compound & symmetry & system & theory & remark & result & observed \\
\hline
OSi₃Ti₄ & Cmmm & - & DFT-PBEsol & - & energy of formation -0.85 eV/atom & - \\
FH₆NSi & R3m & at 2 GPa & r²SCAN+D3(BJ) & - & median energy of the optical transitions 10.81 eV & - \\
GePb3 & Pmmn & - & OFR2 & doubtful: it includes the strain energy of another functional's geometry & energy of formation 0.24 eV/atom & - \\
Bi₂GaS₆Sb & R3m & at 1.5 GPa & DFT (LDA) & - & volume 21.6 Å³/atom & - \\
C₅H₆N₂O₅ & P1̄ & at 3 GPa & HSE06+D3(BJ) & - & volume 8.1 Å³/atom & C5H6N2O5 (P-1) at ambient pressure: volume 9.51 Å³/atom (298 K, diffraction) \\
Ni2Pd2Si & Cmmm & - & PET-OMat-S (machine-learned potential) & - & energy of formation -0.28 eV/atom & - \\
PtSSe₃Sn & Pm & - & rVV10 & without LO-TO splitting & top optical phonon 280 cm-1 & - \\
Au₂BiScSe₄ & Amm2 & - & PBE0 & doubtful & theoretical band gap 1.49 eV & - \\
C₄GaLiN₄ & P4̄3m & - & PET-OMAD-S+D3(BJ) (machine-learned potential) & - & shear modulus (Hill average) 2.06 GPa; Young's modulus (Hill average) 6.04 GPa; elastic constant C11 31.37 GPa; elastic constant C12 30.09 GPa; elastic constant C44 4.27 GPa; Poisson's ratio (Hill average) 0.467 & - \\
RbKOsO2F4 & Cm & at 8 GPa & hybrid DFT (HSE06) & - & volume 13.7 Å³/atom & - \\
ordered CuGeS₀.₅Se₁.₅ & Cmmm & - & vdW-DF-cx & doubtful: it includes the strain energy of another functional's geometry & energy of formation -0.15 eV/atom & - \\
A15 AuV₃ & Pm3̄n & +2% axial strain in the [110] direction & BLYP & - & density of states within about 0.2 eV of the Fermi level 1.777 states/eV per atom & - \\
Al₅GaN₂PSb₃ & Cm & - & DFT (r2SCAN) & - & volume 20.2 Å³/atom & - \\
theta-Al₂Cu & I4/mcm & - & hybrid DFT (HSE06) & - & volume 14.8 Å³/atom & volume 14.96 Å³/atom (diffraction) \\
ordered Ta₀.₅Nb₀.₅N & Cm & - & DFT (r2SCAN) & - & volume 13.1 Å³/atom & - \\
BiLa₄SSe₂ & Fmmm & - & DFT (r2SCAN) & - & density 6.627 g/cm³; mean distance to the nearest neighbour 3.052 Å; lattice constant a 8.774 Å; lattice constant b 12.44 Å; lattice constant c 17.53 Å; mean distance from the Bi site to its 6 nearest neighbours 3.169 Å & - \\
Li₁₄N₆O₃P₂ & P3̄ & under biaxial strain of +1.2% in the (0001) plane & DFT-PBEsol & - & volume 8.9 Å³/atom & - \\
FNSiSnSr₆ & F4̄3m & - & DFT (r2SCAN) & - & shear modulus (Hill average) 34.77 GPa; Young's modulus (Hill average) 81.93 GPa; elastic constant C11 90.04 GPa; elastic constant C12 18.64 GPa; elastic constant C44 34.16 GPa & - \\
ordered Hg₀.₅Mg₀.₅S & R3m & - & AM05 & without LO-TO splitting & top optical phonon 326 cm-1 & - \\
InLaS₂ & R3̄m & - & MS2 & - & theoretical smallest direct gap 2.241 eV & - \\
CdFeMn & Pnma & - & DFT (r2SCAN) & - & density of states within about 0.4 eV of the Fermi level 0.573 states/eV per atom; spin polarisation near the Fermi level -47.51 %; shear modulus (Hill average) 38.22 GPa; Young's modulus (Hill average) 101.2 GPa; largest spin moment on one atom 3.922 μB; Poisson's ratio (Hill average) 0.324 & - \\
Si₂W & Pnma & under biaxial strain of +1.6% in the (001) plane & DFT (r2SCAN) & - & density of states within about 0.4 eV of the Fermi level 0.092 states/eV per atom; energy relative to the unstrained cell 9.909 meV/atom; mean in-plane stress, positive in tension 6.790 GPa & - \\
Sr2RhPtSi2 & P-4m2 & - & SevenNet-l3i5 (machine-learned potential) & doubtful: it relaxed to a cell whose proportions differ from the given one's by over 8% & elastic constant C11 77.81 GPa; elastic constant C12 28.16 GPa; elastic constant C13 3.97 GPa; elastic constant C33 -15.06 GPa; elastic constant C44 9.20 GPa & - \\
HfSnSe2Te2 & C2/m & - & MS0 & doubtful: it includes the strain energy of another functional's geometry & energy of formation -0.63 eV/atom & - \\